Simulation summary

| Compound | Space group | Case | Method | Remark | Result | expt. |
|---|---|---|---|---|---|---|
| VSiC2 | P3m1 | - | PBE | doubtful | density of states within about 0.2 eV of the Fermi level 0.250 states/eV per atom | - |
| CaO₃Ta | Pm3̄m, cubic | - | MACE-MPA-0 (machine-learned potential) | - | longitudinal speed of sound in a polycrystal 6.258 km/s; transverse speed of sound in a polycrystal 2.873 km/s; elastic Debye temperature 409.9 K | - |
| AsNbO₄ | Pmn2₁, orthorhombic | - | LAK | - | calculated smallest direct gap 2.966 eV | - |
| KLiTa2O6 | R3 | at 9 GPa | PBEsol | - | lattice constant a 5.370 Å; lattice constant c 13.63 Å; density 7.374 g/cm³; mean distance to the nearest neighbour 2.013 Å; shortest distance from Ta to its first shell of neighbours 1.920 Å; longest distance from Ta to its first shell of neighbours 2.019 Å | - |
| neodymium manganite | Pm3̄m, cubic | - | PBEsol | not the ground state | volume 10.9 Å³/atom | NdMnO3 (Pnma): volume 11.95 Å³/atom (diffraction) |
| Mn3Fe2Ni5 | P4/mmm | - | PBEsol | doubtful: it includes the strain energy of another functional's geometry | energy of formation 0.08 eV/atom | - |
| alpha-chromia | - | - | SCAN | - | largest spin moment on one atom 2.721 μB | ordered moment 2.8 μB (corundum, for Cr, neutron diffraction) |
| Cd₂Ta₃ | P4/mbm, tetragonal | - | PET-OMat-S (machine-learned potential) | - | lowest optical phonon at the zone centre (negative if imaginary) -53.34 cm⁻¹ | - |
| InGaAlAs3 | P3m1 | - | r2SCAN+D3(BJ) | without LO-TO splitting | top optical phonon 373 cm-1 | - |
| S₃Sn₅Te₂ | R3̄m, rhombohedral | - | SevenNet-l3i5 (machine-learned potential) | - | lowest optical phonon at the zone centre (negative if imaginary) -79.56 cm⁻¹ | - |
| S₂SeTe₃Zn₆ | P31m, trigonal | - | PBEsol | - | calculated smallest direct gap 0.324 eV | - |
| LaY | R-3m | - | PBEsol | - | volume 32.3 Å³/atom | - |
| Al₂HfO₆Zn | P3̄m1, trigonal | - | PBE+D3(BJ) | - | energy of formation -2.69 eV/atom | - |
| S₃SbTl₃ | R3m, rhombohedral | uniaxial strain ε = +0.75% along [112̄0] | PBEsol | - | energy relative to the unstrained cell 0.138 meV/atom; uniaxial stress, positive in tension 0.216 GPa | - |
| Nd₂NiO₄ | I4/mmm, tetragonal | - | r2SCAN+rVV10 | not the ground state | largest spin moment on one atom 2.978 μB | Nd2NiO4 (low-temperature tetragonal (LTT) Ruddlesden-Popper, P42/ncm): ordered moment 3.2 μB (powder, for Nd, 1.5 K, earlier experiment) |
| NiRb₂Te₂ | Immm, orthorhombic | uniaxial strain ε = -2% along [010] | PBE | - | calculated smallest direct gap 0.649 eV | - |
| Hf₃N₄Ti | Pm3̄m, cubic | (111) in-plane biaxial strain of -1% | r2SCAN | - | volume 11.0 Å³/atom | - |
| Mg5ZnO6 | P31m | +3% biaxial strain in the (10-10) plane, other dimensions held | r2SCAN | - | mean distance to the nearest neighbour 2.003 Å; shortest distance from Mg to its first shell of neighbours 1.998 Å; longest distance from Mg to its first shell of neighbours 2.020 Å | - |
| zinc-blende ZnS | F4̄3m, cubic | uniaxial strain ε = -1% along [110] | WC | - | energy relative to the unstrained cell 0.471 meV/atom; uniaxial stress, positive in tension -0.853 GPa | - |
| NiPt | Imm2, orthorhombic | - | MACE-MPA-0 (machine-learned potential) | - | volume 13.5 Å³/atom | - |
| hafnium silicate | C2, monoclinic | - | PBE0 | - | calculated smallest direct gap 6.946 eV | - |
| silver | Fm3̄m, cubic | - | LAK | - | volume 19.4 Å³/atom | volume 17.06 Å³/atom (diffraction) |
| LuPb2AsO6 | P4/mmm | - | HSE06 | - | calculated smallest direct gap 1.218 eV | - |
| B2 TiRu | Pm-3m | at 7.5 GPa | PBEsol | - | lattice constant a 3.014 Å; density 9.032 g/cm³; mean distance to the nearest neighbour 2.610 Å; shortest distance from Ti to its first shell of neighbours 2.610 Å; longest distance from Ti to its first shell of neighbours 2.610 Å; change in volume -2.971 % | TiRu (Pm-3m) at ambient pressure: a = 3.06 Å |